First-principles data

Task: estimate the SevenNet-l3i5 (machine-learned potential) result for hexagonal ZrPdIn (#194) (remark: without LO-TO splitting).
Answer: highest zone-center phonon 230 cm-1

Task: estimate the PET-OMat-S (machine-learned potential) result for L12 Pt3Sn (under biaxial strain of +2% in the (001) plane) (remark: without LO-TO splitting).
Answer: highest zone-center phonon 165 cm-1

Q: What does DFT (LDA) give for rhombohedral CaZnAsCl (#166) (remark: without LO-TO splitting)?
A: The highest zone-center phonon is 283 cm-1.

Q: What does DFT-PBEsol give for Ag3SnF7 (Cm) (remark: without LO-TO splitting)?
A: The highest zone-center phonon is 506 cm-1.

Task: estimate the SevenNet-0 (machine-learned potential) result for orthorhombic Bi4O4TeS (#65) (remark: without LO-TO splitting).
Answer: highest zone-center phonon 439 cm-1

Task: estimate the DFT-r2SCAN result for tetragonal La2PdZnAs2O2 (#115) (under biaxial strain of +0.8% in the (110) plane) (remark: without LO-TO splitting).
Answer: highest zone-center phonon 426 cm-1

Task: estimate the DFT-r2SCAN result for Li2CaI4 (Cmmm) (remark: without LO-TO splitting).
Answer: highest zone-center phonon 260 cm-1

Q: What does MACE-MPA-0 (machine-learned potential) give for tetragonal CaAgInSi2 (#119) (remark: without LO-TO splitting)?
A: The highest zone-center phonon is 409 cm-1.

Q: What does DFT-PBEsol give for tetragonal BeCdO2 (#122) (remark: without LO-TO splitting)?
A: The highest zone-center phonon is 694 cm-1.

Task: estimate the DFT-r2SCAN result for Ta4WV (P4/mmm) (remark: without LO-TO splitting).
Answer: highest zone-center phonon 219 cm-1

Task: estimate the PET-OMAD-S (machine-learned potential) result for half-Heusler YNiBi (#216) (remark: without LO-TO splitting).
Answer: highest zone-center phonon 186 cm-1

Q: What does DFT-r2SCAN give for Hg4Se3Te (R3m) (-1.2% biaxial strain in the (11-20) plane) (remark: without LO-TO splitting)?
A: The highest zone-center phonon is 174 cm-1.

Q: What does HISS+SOC give for rhombohedral HgCd2S2Se (#160) (remark: without LO-TO splitting)?
A: The highest zone-center phonon is 297 cm-1.

Task: estimate the PET-OMat-S+D3(BJ) (machine-learned potential) result for orthorhombic TiNiGe (#62) (under biaxial strain of -0.75% in the (001) plane) (remark: without LO-TO splitting).
Answer: highest zone-center phonon 331 cm-1

Q: What does DFT-PBEsol give for monoclinic Cu2ZnSnSe3Te (#8) (under biaxial strain of -1.2% in the (001) plane) (remark: without LO-TO splitting)?
A: The highest zone-center phonon is 220 cm-1.

Q: What does EAM (force field) give for monoclinic Mo3Ni2 (#12) (remark: without LO-TO splitting)?
A: The highest zone-center phonon is 268 cm-1.

Task: estimate the PET-OMAD-S (machine-learned potential) result for orthorhombic IrRhAl2 (#67) (remark: without LO-TO splitting).
Answer: highest zone-center phonon 408 cm-1

Task: estimate the DFT-PBEsol result for monoclinic BaBi (#12) (remark: without LO-TO splitting).
Answer: highest zone-center phonon 116 cm-1

Q: What does HSE12 give for orthorhombic molybdenum monocarbide (MoC) (#63) (remark: without LO-TO splitting)?
A: The highest zone-center phonon is 570 cm-1.

Task: estimate the HISS result for WMoIrCo (Pmmm) (+2.4% biaxial strain in the (001) plane) (remark: without LO-TO splitting).
Answer: highest zone-center phonon 227 cm-1

Task: estimate the DFT-r2SCAN result for monoclinic PbHg2S3 (#9) (remark: doubtful: the cell's symmetry or starting geometry may have kept it from a lower structure; without LO-TO splitting).
Answer: highest zone-center phonon 276 cm-1

Task: estimate the SOGGA result for rock-salt indium nitride (remark: without LO-TO splitting).
Answer: highest zone-center phonon 287 cm-1
In the lab, InN (F-43m) shows a highest zone-centre phonon of 457 cm⁻¹ (film, Raman scattering).

Task: estimate the PET-OMAD-S (machine-learned potential) result for LiBiSSe (R3m) (remark: without LO-TO splitting).
Answer: highest zone-center phonon 252 cm-1

Q: What does DFT-r2SCAN give for tetragonal ordered In0.5Al0.5Sb (#115) (under biaxial strain of +1.6% in the (001) plane) (remark: without LO-TO splitting)?
A: The highest zone-center phonon is 314 cm-1.